rVV10 predicts that Hf1 O2 (No. 137) (+1.5% (001) biaxial strain) has a volume of 12 Å³/atom. As measured, unstrained Hf1 O2 (P21/c) has a volume of 11.53 Å³/atom (diffraction).

SCAN predicts that Ti3Co3GeSi2 (P-62m) (+2% uniaxial strain along [1-100]) (remark: doubtful) has a volume of 13 Å³/atom.

DFT-PBEsol gives V4C3N (Pm-3m) a volume of 9 Å³/atom.

DFT-r2SCAN gives FeB-type HfSi (uniaxial strain ∥ [100]: -2%) a volume of 17 Å³/atom. Experiment gives unstrained HfSi (Pnma) a volume of 16.97 Å³/atom (diffraction).

PBE+D3 predicts that Au1 Ga1 Te2 (No. 166) (under an applied pressure of 2 GPa) has a volume of 24 Å³/atom.

SevenNet-l3i5 (machine-learned potential) gives ilmenite AgBiO$_{3}$ a volume of 15 Å³/atom. In experiments on AgBiO3 (R-3), the volume is 14.81 Å³/atom (diffraction).

optB88-vdW predicts that Ge1 Pb1 S2 (No. 26) (uniaxial strain ∥ [100]: -1%) has a volume of 25 Å³/atom.

r2SCAN+D3(BJ) gives Al2 Ga1 In1 N4 (No. 111) (-0.5% (001) biaxial strain) a volume of 12 Å³/atom.

PET-OMat-S (machine-learned potential) gives Hf2 Mo1 N4 Nb1 (No. 156) (-1.6% (0001) biaxial strain) a volume of 11 Å³/atom.

GFN1-xTB (tight binding) gives Mo4 S5 Se3 (No. 156) (-2.4% (0001) biaxial strain) (remark: doubtful: it relaxed to a cell whose proportions differ from the given one's by over 8%) a volume of 18 Å³/atom.

PET-OMat-S (machine-learned potential) predicts that Mn3 N1 Zn1 (No. 221) (-3% (001) biaxial strain) has a volume of 11 Å³/atom. Measurements on unstrained Mn3 N1 Zn1 (Pm-3m) find a volume of 11.88 Å³/atom (diffraction).

DFT-r2SCAN gives Hf2Ta3C5 (C2/m) a volume of 12 Å³/atom.